First-principles data

SnPbGe2Te6 (space group P312, no. 149) (ε_biax = -1% in the (0001) plane) was studied in mBEEF, where its mean density of states in a window of roughly ±0.2 eV centred on E_F equals 0.292 states/eV per atom.
Within MS2, Au2Al (space group Fm-3m) is found to have a computed band gap E_g of 0.00 eV. When Au2Al (phase not stated) is measured, the band gap is 0 eV (metallic, no gap).
Sr2K2AsPO8 (space group Amm2) was studied in MACE-MPA-0 (machine-learned potential) (remark: without LO-TO splitting), where its highest optical phonon frequency at Γ equals 1003 1/cm.
Within GGA-PBEsol, Li5AuCu4 (space group Cmmm) (remark: without LO-TO splitting) is found to have a highest optical phonon frequency at Γ of 455 1/cm.
Within rVV10, Hf3Se2 (space group I4/mmm, no. 139) (uniaxially strained by +1.5% along [110], zero transverse strain) is found to have a mean density of states in a window of roughly ±0.2 eV centred on E_F of 0.340 states/eV per atom, a strain energy of 3.738 meV atom⁻¹ and a uniaxial tensile stress (negative in compression) of 3.411 GPa.
Within vdW-DF3-opt2, ordered Mg0.25Cd0.75 (space group Pm-3m, no. 221) is found to have a cell volume per atom of 20.9 Å³ per atom. In the lab, Mg0.25Cd0.75 (P63/mmc) shows a volume of 21.22 Å³/atom (diffraction).
Within HSE06+BSE, Y2CN2O2 (space group P6_3/mmc, no. 194) (uniaxially strained by +0.75% along [0001]) is found to have a lowest direct exciton binding energy of 0.734 eV and an index of refraction n at a wavelength of 589 nm accounting for electron-hole attraction of 2.051.
Within HSE, AlGa3S6 (space group P1) (remark: doubtful: it includes the strain energy of another functional's geometry) is found to have an energy relative to the composition-weighted average of Ga2S3 and Al2S3 in their Cc forms of 1.389 meV atom⁻¹.
SrPtGe3 (space group I4mm) (+3.6% uniaxial strain along [001]) was studied in GGA-PBEsol, where its lowest optical phonon frequency at Γ (imaginary shown as negative) equals 88.90 1/cm.
BaGa3Al (space group I4mm) was studied in r²SCAN, where its lowest optical phonon frequency at Γ (imaginary shown as negative) equals 65.21 1/cm.
Within HSEsol+SOC, WPt2Ni (space group Pmmm, no. 47) is found to have a mean density of states in a window of roughly ±0.2 eV centred on E_F of 0.494 states/eV per atom and an average Fermi velocity of 6.066 10⁵ m/s.
ScNb2Pt6Ni3 (space group C2/m, no. 12) was studied in GGA-PBEsol, where its formation energy equals -0.66 eV per atom.
Within r²SCAN, ordered Ga0.25Al0.75P0.5As0.5 (space group Amm2, no. 38) (2 GPa) is found to have a cell length a of 3.909 Å, a lattice parameter b of 7.816 Å, a cell parameter along the c axis of 11.05 Å, a density of 3.565 g cm⁻³, a mean nearest-neighbour (NN) spacing of 2.379 Å and a shortest bond length from Ga to its first coordination sphere of 2.370 Å.
Within HSE12s, Ni2CuIn (space group P4/mmm, no. 123) is found to have a mean density of states in a window of roughly ±0.2 eV centred on E_F of 0.232 states/eV per atom and an average Fermi velocity of 6.957 10⁵ m/s.
CaMnAs (space group P4/nmm) was studied in HSE06+D3(BJ) (remark: doubtful), where its elastic constant C44 equals 45.29 GPa and its Poisson's ratio (Hill) equals 0.194.
Within PET-OMAD-S (machine-learned potential), TaWGeSi3 (space group P4mm) is found to have a lowest optical phonon frequency at Γ (imaginary shown as negative) of 120.6 1/cm.